First-principles data

Task: estimate the revPBE result for fcc Ag.
Answer: electronic DOS in a window of about ±0.2 eV centered on the Fermi energy 0.277 states/eV per atom, mean Fermi velocity ⟨v$_{F}$⟩ 14.08 10⁵ m/s, polycrystalline shear modulus in the Voigt-Reuss-Hill approximation 23.08 GPa, E$_{Hill}$ 62.68 GPa, single-crystal elastic constant C11 87.07 GPa and single-crystal elastic constant C12 66.96 GPa
When Ag (Fm-3m) is measured, the shear modulus is 30.3 GPa (fcc), the Young's modulus is 76 GPa (fcc), the C11 is 124 GPa (single crystal, 300 K) and the C12 is 90 GPa (fcc, single crystal).

Q: What does GGA-PBEsol give for RuNbO$_{4}$ [Cmmm, No. 65] (under uniaxial strain of +2.4% in the [010] direction)?
A: The longest Ru–neighbour distance in the first coordination sphere is 2.050 Å and the average Poisson strain is -0.370 %.

Q: What does optB88-vdW give for AgBiCl$_{4}$ [C2/m, No. 12]?
A: The volume per atom is 26.6 A^3/atom.

Task: estimate the GGA-PBEsol result for Lu$_{3}$Mn$_{3}$Ga$_{2}$Si [P$\bar{6}$, No. 174] (-1% (0001) biaxial strain).
Answer: lattice parameter a 6.606 Å, c lattice constant 4.066 Å, volumetric mass density 9.264 g/cm³, nearest-neighbor distance averaged over all atoms 2.645 Å, minimum first-shell distance around Lu 2.817 Å and longest Lu–neighbour distance in the first coordination sphere 3.437 Å

Q: What does PET-OMat-S (machine-learned potential) give for Al2TaCo3 [Cm]?
A: The volume per atom is 13.0 A^3/atom.

Task: estimate the optB88-vdW result for TiNbN2 [P-6m2].
Answer: formation energy from the elements -1.44 eV per atom

Task: estimate the PET-OMat-S (machine-learned potential) result for Ge$_{3}$Si$_{3}$N$_{8}$ [P$\bar{6}$, No. 174] (under uniaxial strain of -2% in the [0001] direction).
Answer: energy relative to the unstrained structure 6.179 meV per atom and uniaxial tensile stress (negative in compression) -8.641 GPa

Q: What does GGA-PBEsol give for LaAg$_{2}$ [Imma, No. 74]?
A: The lattice parameter a is 4.792 Å, the unit cell dimension b is 7.163 Å, the c lattice constant is 8.131 Å, the volumetric mass density is 8.439 g/cm³, the nearest-neighbor distance averaged over all atoms is 2.912 Å and the minimum first-shell distance around La is 3.211 Å.

Task: estimate the r²SCAN result for osbornite (TiN) (under uniaxial strain of +1% in the [001] direction).
Answer: frequency of the lowest Γ-point optical mode (negative values denote imaginary frequencies) 490.9 cm-1

Q: What does GGA-PBEsol give for elpasolite Cs$_{2}$NaInF$_{6}$?
A: The static k value is 7.7.

Q: What does optB88-vdW give for hcp Fe [P63/mmc] (+1% biaxial strain in the (0001) plane)?
A: The frequency of the lowest Γ-point optical mode (negative values denote imaginary frequencies) is 234.8 cm-1.

Q: What does LAK give for Cd4SSeTe2 [P3m1] (P3m1 order with 30% unlike pairs)?
A: The electron effective mass is 0.12 mₑ.

Task: estimate the GGA-PBEsol result for SiC [P6$_{3}$/mmc, No. 194].
Answer: volumetric mass density 3.987 g/cm³, nearest-neighbor distance averaged over all atoms 2.029 Å, lattice parameter a 2.852 Å, c lattice constant 4.740 Å and shortest interatomic distance involving Si 2.029 Å
When SiC (4H, P63mc) is measured, the density is 3.16 g/cm³.

Task: estimate the LDA result for Sr$_{2}$TiHfO$_{6}$ [P4/mmm, No. 123] (remark: doubtful: it includes the strain energy of another functional's geometry).
Answer: formation energy from the elements -3.63 eV per atom

Task: estimate the GGA-PBE result for Mn2AuZn [P4/mmm].
Answer: electronic DOS in a window of about ±0.4 eV centered on the Fermi energy 0.598 states/eV per atom and highest spin magnetic moment among all atomic sites 3.523 Bohr magnetons

Q: What does r²SCAN give for CoRh2O4 [Fd-3m] (-2% biaxial strain in the (001) plane)?
A: The volumetric mass density is 7.222 g/cm³, the nearest-neighbor distance averaged over all atoms is 1.982 Å, the minimum first-shell distance around O is 1.958 Å, the longest O–neighbour distance in the first coordination sphere is 2.056 Å and the strain perpendicular to the (001) plane is 2.359 %.